DFT results

## AlCuHg2Se4(102) surface (space group I-4)
r²SCAN results
remark: may be polar
surface energy σ: 0.44 J m-2

## Ag3GaY4 (space group R-3m)
RPBE results
DFT-RPBE adsorption energy E_ads of H: -0.70 eV

## CaNi5 (space group P6/mmm)
r²SCAN results
magnetic moment: 0.43 μB per atom

## Ta2O5 (space group Pmmn)
HSE06 results
calculated band-gap energy: 3.78 eV
experiment: Ta2O5 (phase not stated): band gap 4.2 eV (300 K)

## EuK3O8P2 (space group P21/m)
r²SCAN results
shear modulus G: 31 GPa
Young modulus: 79 GPa

## Nb7Ti (space group I4/mmm)
r²SCAN results
mass per unit volume: 8.09 g/cm^3
signed distance to the hull of all other phases (positive above): 21 meV atom⁻¹
cohesive energy E_c: 6.19 eV atom⁻¹
DOS at the Fermi level: 1.59 per eV per atom

## PbY2Te4 (space group P2/m)
HSE06 results
calculated smallest direct gap: 1.74 eV
calculated band gap in the presence of spin-orbit coupling: 1.33 eV

## Cl6IrNi(0001) surface (space group P-31c)
r2SCAN+rVV10 results
surface energy σ: 0.14 J m-2

## Ba2O6TiZr (space group Fm-3m)
r²SCAN results
volume: 13.7 Å³ per atom

## AlIr2O6 (space group P321)
r²SCAN results
shear modulus G: 129 GPa
Young modulus: 332 GPa

## GeSiTe3 (space group P21/c), carriers: holes
HSE06 with spin-orbit coupling where it matters, at 300 K results
valence-band DOS effective mass m_d* from HSE06: 3.34 m0

## BaPd2Zn2(102) surface (space group I4/mmm)
r²SCAN results
vacuum work function: 2.83 eV

## IrMo3Zr2 (space group P63/mmc)
r²SCAN results
shear modulus G: 67 GPa
Young modulus: 183 GPa

## Ga6Hf3Mn2 (space group Pmmn)
r²SCAN results
volume: 16.5 Å³ per atom
experiment: volume 16.38 Å³/atom (diffraction)

## Ga2O6Sr3 (space group P1)
HSE06 results
calculated band-gap energy: 4.51 eV

## ordered W0.5Mo0.5 (space group Fd-3m), isolated Sn solute atom
r²SCAN results
E_sol(Sn): 1.25 eV
enthalpy of solution of Sn at saturation: 1.25 eV
Sn solute misfit volume ΔV: 3.6 Å3
Sn–vacancy binding energy: 0.87 eV

## KO8P3 (space group Pnma)
r²SCAN results
magnetic moment: 0.00 μB per atom

## CrS3Sn (space group R-3)
r2SCAN+rVV10 results
remark: the magnetic order is undecided
maximum local moment m_max: 2.75 Bohr magnetons
saturation magnetization: 0.00 T
energy of the lowest non-ferromagnetic order relative to the ferromagnetic state: 0.0 meV per magnetic atom

## S2Sc3Si (space group C2/m)
r2SCAN+rVV10 results
Wulff-shape surface energy Σγ_hkl A_hkl/ΣA_hkl: 0.89 J m-2
flatness of the Wulff polyhedron: 1.003
elongation ratio of the Wulff shape: 1.01
E_form (5 nm NP): -1.571 eV atom⁻¹

## Al4Gd5Mg (space group P4/mmm)
r²SCAN results
calculated band-gap energy: 0.00 eV

## ClF3RbSb (space group Pbca)
r²SCAN results
energy of the self-trapped hole level above the valence band maximum: 2.89 eV
E_ST (hole): 1.24 eV

## MgHgSe2 (space group Pmn21), neutral Mg vacancy, Mg-rich
r2SCAN+rVV10 results
formation enthalpy: 4.62 eV

## Mo2O9Zn3 (space group P21/m)
r²SCAN results
volume: 14.6 Å³ per atom
experiment: volume 14.68 Å³/atom (diffraction)

## Cu2NiO6Te (space group Ibca)
r2SCAN+U results
shear modulus G: 64 GPa
Young modulus: 171 GPa